First-principles data

crystal	space group	case	functional	result	expt.
β-MgCl2	P-3m1, No. 164	-	r2SCAN+rVV10	atomic volume 22 Å³/atom	volume 22.68 Å³/atom (diffraction)
Rb2LiAlAs2 (0 1 0)	Cmce, No. 64	-	r2SCAN+rVV10	χ (semilocal DFT) -0.36 eV; ionization potential (semilocal DFT) 1.61 eV	-
Mg3WO6	R3, No. 146	-	HSE06	calculated min. direct gap 5.11 eV; density ρ 5.58 g/cm3; energy relative to competing phases 18 meV atom⁻¹	-
Sc4Se5	I4/m	-	r2SCAN	G-modulus 48 GPa; modulus of elasticity in tension 118 GPa	-
Sr2CaONH	Pnma	-	HSE06	atomic volume 17 Å³/atom	-
Cu7TiTa7TcN16	C2/m, No. 12	-	r2SCAN	density ρ 8.73 g/cm3; energy relative to competing phases 205 meV atom⁻¹; crystal binding energy relative to isolated atoms 5.98 eV atom⁻¹	-
LuHfN2	R-3m, No. 166	V_N^{×}, N-rich regime	PBEsol	defect formation energy 4.2 eV	-
HgPtO2	P21/c	-	r2SCAN	net magnetic moment μ 0.0 μ_B/atom	-
TlTi2CO2	P6_3/mmc, No. 194	-	r2SCAN	atomic volume 13 Å³/atom	-
HfGeSi (0 1 0)	Cmcm, No. 63	slab: large	the study of adsorption in HSE06+D4 (starting from r2SCAN's structures)	energy change on hydrogen adsorption using the HSE06 hybrid functional with Grimme's D4 dispersion -0.12 eV; adsorption energy E_ads of OH calculated using HSE06 with the D4 dispersion correction -0.19 eV; difference in adsorption energies (H minus OH) at the HSE06-D4 level 0.07 eV	-
Ti4W8Au3	I4/mmm	-	r2SCAN	net magnetic moment μ 0.0 μ_B/atom	-
HfTi4N	C2/c, No. 15	-	r2SCAN	bulk modulus 141 GPa	-
BaAg2SiTe4	I-42m, No. 121	-	r2SCAN+rVV10	atomic volume 32 Å³/atom	-
naquite (FeSi)	-	(2 0 1) face	r2SCAN	electron work function 4.8 eV	-
Ga3AsS3	Cmc2_1, No. 36	-	r2SCAN+rVV10	G-modulus 32 GPa; modulus of elasticity in tension 80 GPa	-
Cs2Mg3Te4	Ibam	-	r2SCAN+rVV10	atomic volume 37 Å³/atom	-
ZrPtAu2 (0 0 1)	Pmmn, No. 59	-	r2SCAN	E_surf 1.4 J m-2	-
chromatite (CaCrO4)	-	-	r2SCAN+rVV10	E_f -2.6 eV atom⁻¹	formation enthalpy -2.382 eV/atom (298.15 K)
CsLi17Nb18O36	Pm	-	HSE06	calculated band gap 0.1 eV	-
ScPt5Bi2	I4/mmm, No. 139	-	PBEsol	net magnetic moment μ 0.0 μ_B/atom	-
La2InAlO6	Cmc2_1, No. 36	-	r2SCAN+rVV10	E_f -3.1 eV atom⁻¹	-
Cs3Lu2Cl9	R-3c, No. 167	-	r2SCAN	net magnetic moment μ 0.0 μ_B/atom	-
Ti2BN	Cm, No. 8	-	r2SCAN	atomic volume 10 Å³/atom	-
Nb5Ni6Sn6	Cm, No. 8	-	r2SCAN	calculated band gap 0.0 eV	-